DFT results

| crystal | space group | case | experimental value | theory | fractional contribution of the wave-like channel to κph at T = 300 K from the BTE using a machine-learning potential (MLP) [%] | proportion of heat-carrying phonon scattering due to 4-phonon interactions at 300 K (Peierls-Boltzmann equation, machine-learning force field) [%] | phonon mean free path at 50% cumulative lattice thermal conductivity at 300 K (BTE, machine-learning potential) [nm] | aa component of the lattice thermal conductivity tensor at 300 K (phonon Boltzmann equation, ML interatomic potential) [W/m-K] | κph,b (300 K, MLIP + BTE) [W/m-K] | lattice thermal conductivity along the c axis at 300 K (BTE, MLIP) [W/m-K] |
|---|---|---|---|---|---|---|---|---|---|---|
| Lu2Sn2O7 (lutetium stannate) | Fd-3m, No. 227 | temperature: 300 | - | Boltzmann equation in PET-MAD, on a structure that the potential relaxed and DFT didn't | 16.72 | 14.8 | 20.9 | 3.25 | 3.25 | 3.25 |
| zinc-blende BePo | F-43m | temperature: 300 | - | Boltzmann equation in PET-MAD, on a structure that the potential relaxed and DFT didn't | 0.35 | 18.6 | 165.4 | 51.40 | 51.40 | 51.40 |
| Hf2(CN2)N2 | P-3m1 | temperature: 300 | - | Boltzmann equation in PET-MAD, on a structure that the potential relaxed and DFT didn't | 4.87 | 19.1 | 14.1 | 4.37 | 4.37 | 4.46 |
| In2GaP3 | I-4m2 | temperature: 300 | - | Boltzmann equation in PET-MAD, on a structure that the potential relaxed and DFT didn't | 0.12 | 22.7 | 413.6 | 42.96 | 42.96 | 32.32 |
| ZnTiF6 (zinc fluorotitanate) | R-3, No. 148 | temperature: 300 | - | Boltzmann equation in PET-MAD, on a structure that the potential relaxed and DFT didn't | 14.86 | 19.3 | 6.6 | 2.74 | 2.74 | 3.59 |
| ilmenite-type ZnGeO3 | R-3 | temperature: 300 | - | Boltzmann equation in PET-MAD, on a structure that the potential relaxed and DFT didn't | 4.21 | 7.9 | 37.3 | 9.89 | 9.89 | 7.71 |
| SnS2 (stannic sulfide) | Fd-3m, No. 227 | temperature: 300 | SnS2 (P-3m1): thermal conductivity 3.45 W/(m K) (nanostructure, 16 nm, in the basal plane, 295 K, microfabricated thermoelectric measurement platform) | Boltzmann equation in PET-MAD, on a structure that the potential relaxed and DFT didn't | 5.69 | 3.8 | 86.9 | 6.57 | 6.57 | 6.57 |
| InGeTe3 | P-31m, No. 162 | temperature: 300 | InGeTe3 (R-3): thermal conductivity 1.083 W/(m K) (polycrystal, 300 K, less the electrons' part, total conductivity less the Wiedemann-Franz electronic part), thermal conductivity 0.78 W/(m K) (polycrystal, 295 K, laser flash with Dulong-Petit heat capacity) | Boltzmann equation in PET-MAD, on a structure that the potential relaxed and DFT didn't | 5.64 | 7.1 | 33.2 | 2.14 | 2.14 | 0.64 |